{"compound": "Bi₂Cs₂HgK₂", "space_group": "R-3m, rhombohedral", "method": "r2SCAN+rVV10 shifted to the HSE06 gap", "long-wavelength limit of the optical refractive index n∞": 2.57, "ε_inf": 6.59, "index of refraction at 589 nm": 3.62, "static electronic birefringence": 0.826, "double refraction for 589 nm light": 2.434, "direct absorption onset at α = 1 μm⁻¹ [eV]": 1.63}
{"compound": "ClF₆Rb₂", "space_group": "I4/mmm, tetragonal", "method": "r2SCAN shifted to the HSE06 gap", "n(E ⊥ c) at 589 nm": 1.63, "refractive index along the c axis at 589 nm": 3.74}
{"compound": "Nb₅Ta₂Ti", "space_group": "I4/mmm, tetragonal", "method": "r2SCAN", "Drude plasma frequency [eV]": 6.41, "√⟨v_F²⟩ [×10⁵ m/s]": 4.31, "interconnect figure of merit ρλ [×10⁻¹⁶ Ω m²]": 5.58, "smallest principal plasma frequency [eV]": 5.80, "largest principal plasma frequency [eV]": 6.69, "ρλ along the most favorable axis [×10⁻¹⁶ Ω m²]": 5.04}
{"compound": "Rh₂Ti₃W", "space_group": "P4/mmm, tetragonal", "method": "r2SCAN", "number of electrons in occupied 3d states per Ti atom": 2.8, "normalized first moment of the occupied Ti 3d projected density of states about EF [eV]": -2.35, "number of electrons in occupied 5d states per W atom": 5.2, "normalized first moment of the occupied W 5d projected density of states about EF [eV]": -2.02, "number of electrons in occupied 4d states per Rh atom": 8.3, "normalized first moment of the occupied Rh 4d projected density of states about EF [eV]": -3.46}
{"compound": "GePSr₄", "space_group": "P4/mmm, tetragonal", "method": "r2SCAN", "net magnetization [T]": 0.048, "spin polarization at EF [%]": 6}
{"compound": "CuN₃Ti₄", "space_group": "P6₃/mmc, hexagonal", "method": "HSE06", "calculated band-gap energy [eV]": 0.0}
{"compound": "PdSmTl", "space_group": "P-62m, hexagonal", "method": "r2SCAN", "imaginary part of the interband dielectric function at 3 eV": 17, "imaginary part of the interband dielectric function at 5 eV": 6.4}
{"compound": "CrF₅MgS", "space_group": "P1, triclinic", "method": "r2SCAN+U", "stiffness matrix element C44 [GPa]": 7.3, "stiffness matrix element C55 [GPa]": 9.3, "stiffness matrix element C66 [GPa]": 5.6, "stiffness matrix element C14 [GPa]": 1.2, "stiffness matrix element C15 [GPa]": -6.4, "stiffness matrix element C16 [GPa]": -0.3}
{"compound": "BaCa₂Cu₃O₉SrTl", "space_group": "Pm, monoclinic", "method": "r2SCAN", "DOS at EF [per eV per atom]": 0.16}
{"compound": "Ga₂IrLaNi", "space_group": "P4/nmm, tetragonal", "method": "r2SCAN", "ρλ figure of merit along the worst transport axis [×10⁻¹⁶ Ω m²]": 24.5}
{"compound": "AgBi₃Se₅", "space_group": "C2/m, monoclinic", "method": "r2SCAN+rVV10", "b-axis electron effective mass [mₑ]": 0.11, "conduction-band effective mass 9° off the bc-plane normal [mₑ]": 0.52, "effective mass mn* for electrons 9° away from the c axis [mₑ]": 0.98}
{"compound": "Cl₂O₃Si₂", "space_group": "R-3, rhombohedral", "method": "r2SCAN+rVV10", "V/N [Å3/atom]": 19, "expt.": "volume = 20.34 Å³/atom (291 K, diffraction)"}
{"compound": "AlCa₂Ru₂", "space_group": "Immm, orthorhombic", "method": "r2SCAN", "DOS at EF [per eV per atom]": 0.42}
{"compound": "Tl4Y3PuSe8", "space_group": "R-3m", "method": "r2SCAN+rVV10", "V/N [Å3/atom]": 29}
{"compound": "Ac₄Ir₂Rh", "space_group": "C2/m, monoclinic", "method": "r2SCAN", "mean atoms-in-molecules (AIM) basin volume for Ac [Å^3]": 30.9, "mean atoms-in-molecules (AIM) basin volume for Rh [Å^3]": 29.9, "mean atoms-in-molecules (AIM) basin volume for Ir [Å^3]": 34.0}
{"compound": "Al₃Ga₂Zn₃", "space_group": "Immm, orthorhombic", "method": "r2SCAN", "stiffness matrix element C44 [GPa]": 11.3, "stiffness matrix element C55 [GPa]": 10.7, "stiffness matrix element C66 [GPa]": 15.1}
{"compound": "Cl₆Li₂Pu", "space_group": "P4₂/mnm, tetragonal", "method": "HSE06", "calculated band-gap energy [eV]": 2.5}
{"compound": "Ac₂CeO₆Rb₂", "space_group": "C2/m, monoclinic", "method": "r2SCAN", "formation energy [eV/atom]": -3.0}
{"compound": "Au₆Ca₂Zn₉", "space_group": "P6/mmm, hexagonal", "method": "r2SCAN", "formation energy [eV/atom]": -0.3}
{"compound": "Br₃NPuY", "space_group": "C2/m, monoclinic", "method": "r2SCAN+rVV10", "average Bader charge of Y [e]": 2.00, "average Bader charge of Pu [e]": 1.87, "average Bader charge of N [e]": -1.76, "average Bader charge of Br [e]": -0.70}
{"compound": "Ag₂BiSbTe₄", "space_group": "P2/m, monoclinic", "method": "r2SCAN+rVV10", "reflectance at 450 nm [%]": 77, "reflectance at 550 nm [%]": 75, "reflectance at 633 nm [%]": 71, "reflectance at 650 nm [%]": 70}
{"compound": "ScRhGaAl4", "space_group": "P4/mmm", "method": "r2SCAN", "average Bader charge of Sc [e]": 1.35, "average Bader charge of Rh [e]": -4.60, "average Bader charge of Ga [e]": -1.31, "average Bader charge of Al [e]": 1.14}
{"compound": "Ca₂Ir₃RhSb₄", "space_group": "P-4m2, tetragonal", "method": "r2SCAN", "rhodium site moment [Bohr magnetons]": 0.27}
{"compound": "double perovskite Ba₂O₆RuTm", "method": "HSE06", "remark": "4f levels left out", "calculated band-gap energy [eV]": 2.2}